{"compound": "PbZn3S2Se2", "space_group": "Pm", "method": "DFT (PBEsol)", "remark": "without LO-TO splitting", "highest zone-center phonon frequency [cm-1]": 324}
{"compound": "BaTiMnAs2O", "space_group": "Pmmm", "method": "WC", "remark": "doubtful: it includes the strain energy of another functional's geometry", "energy of mixing from BaTi2As2O and BaMn2As2O in the P4/mmm structure [meV/atom]": -24.26}
{"compound": "GaSbAs2", "space_group": "R-3m", "system": "with the lattice vectors of GaAlAs2", "method": "DFT (PBEsol)", "lowest optical phonon at the zone centre (negative if imaginary) [cm⁻¹]": 136.9, "resistivity from phonons at 300 K (in the basal plane) [μΩ cm]": 5.570, "resistivity from phonons at 300 K (along c) [μΩ cm]": 5.067, "electron-phonon coupling constant λ": 0.380, "electrons' mean free path at 300 K [nm]": 16.57}
{"compound": "rock-salt ZnO", "system": "uniaxial strain ∥ [001]: -0.75%", "method": "GW (G0W0 from HSE06)", "computed band gap [eV]": 3.2, "experiment": "unstrained ZnO (hexagonal): band gap 3.2 eV (300 K, direct)"}
{"compound": "La2YO3", "space_group": "P-3m1", "system": "ε_biax = +1.2% in the (0001) plane", "method": "MACE-MPA-0 (machine-learned potential)", "volume [Å³/atom]": 16}
{"compound": "AlNbO4", "space_group": "F-43m", "method": "DFT (r2SCAN)", "formation energy [eV/atom]": -3.0}
{"compound": "CuZrSn", "space_group": "P63mc", "method": "DFT (r2SCAN)", "computed band gap [eV]": 0.0}
{"compound": "Cs2MoF5", "space_group": "P4/mmm", "system": "ε_biax = +0.75% in the (001) plane", "method": "PET-OMat-S (machine-learned potential)", "remark": "not the ground state", "volume [Å³/atom]": 25}
{"compound": "AgCu2SbTe4", "space_group": "I-42m", "system": "ε_biax = -1.5% in the (110) plane", "method": "DFT (PBEsol)", "density of states within about 0.2 eV of the Fermi level [states/eV per atom]": 0.260, "energy relative to the unstrained cell [meV/atom]": 3.262, "mean in-plane stress, positive in tension [GPa]": -1.238}
{"compound": "InS", "space_group": "Pnnm", "system": "ε_biax = -1.6% in the (001) plane", "method": "DFT (r2SCAN)", "volume [Å³/atom]": 24, "experiment": "unstrained InS (Pnnm): volume 23.29 Å³/atom (diffraction)"}
{"compound": "NiAs-type NbS", "space_group": "P63/mmc", "system": "uniaxial strain ∥ [1-100]: -1%", "method": "MACE-MPA-0 (machine-learned potential)", "lowest optical phonon at the zone centre (negative if imaginary) [cm⁻¹]": 125.6}
{"compound": "Ba2CuAu", "space_group": "R3m", "method": "PET-OMat-S (machine-learned potential)", "lowest optical phonon at the zone centre (negative if imaginary) [cm⁻¹]": 50.31}
{"compound": "Hf3STe3Se2", "space_group": "P1", "method": "HSE06+D3(BJ)", "volume [Å³/atom]": 26}
{"compound": "RbCdYBr5Cl", "space_group": "P1", "system": "uniaxial strain ∥ [001]: -1%", "method": "DD-PBE0", "computed band gap [eV]": 6.1}
{"compound": "Mn4Al3Si", "space_group": "P4/mmm", "system": "ε_biax = +2.25% in the (001) plane", "method": "DFT (PBEsol)", "lattice constant a [Å]": 2.902, "lattice constant c [Å]": 11.47, "density [g/cm³]": 5.651, "mean distance to the nearest neighbour [Å]": 2.486, "shortest distance from Si to its first shell of neighbours [Å]": 2.402, "longest distance from Si to its first shell of neighbours [Å]": 2.402}
{"compound": "CdTlPSe", "space_group": "R3m", "method": "PET-MAD-S 1.6 (machine-learned potential)", "elastic constant C44 [GPa]": 13.78, "Poisson's ratio (Hill average)": 0.338, "longitudinal speed of sound in a polycrystal [km/s]": 3.482, "transverse speed of sound in a polycrystal [km/s]": 1.721, "elastic Debye temperature [K]": 188.7}